{"formula": "vanadium aluminium carbide MAX phase", "sg": "P6_3/mmc", "experiment": "resistivity 26 μΩ cm (295 K)", "xc": "r²SCAN", "electrical resistivity at 300 K [micro-ohm cm]": 19}
{"formula": "trigonal BaSi2", "sg": "P-3m1", "experiment": "BaSi2 (phase not stated): band gap 1.3 eV (approximate value)", "xc": "GGA-PBE", "calculated electronic band gap [eV]": 0.0}
{"formula": "B2 ruthenium monoaluminide", "experiment": "volume 13.39 Å³/atom (diffraction)", "xc": "PET-OMAD-S (machine-learned potential)", "volume per atom [A^3/atom]": 13}
{"formula": "TaRuSb", "sg": "F-43m", "xc": "GGA-PBEsol", "G_H [GPa]": 75.87, "polycrystalline Young's modulus (Hill) [GPa]": 201.5, "elastic constant C11 [GPa]": 293.9, "elastic constant C12 [GPa]": 145.3, "elastic constant C44 [GPa]": 76.93, "isotropic Poisson ratio (VRH)": 0.328}
{"formula": "PtS", "sg": "P42/mmc", "case": "-1.5% uniaxial strain along [001]", "experiment": "unstrained PtS (P42/mmc): volume 18.36 Å³/atom (diffraction)", "xc": "GFN1-xTB (tight binding)", "remark": "doubtful: it relaxed to a cell whose proportions differ from the given one's by over 8%", "volume per atom [A^3/atom]": 19}
{"formula": "InVNAs", "sg": "P3m1", "xc": "r²SCAN", "remark": "doubtful", "volume per atom [A^3/atom]": 17}
{"formula": "MgGeN2", "sg": "P3m1", "case": "-0.75% biaxial strain in the (0001) plane", "xc": "GGA-PBEsol", "volume per atom [A^3/atom]": 12}
{"formula": "MgCdAg2", "sg": "P4/mmm", "xc": "LDA", "calculated electronic band gap [eV]": 0.0}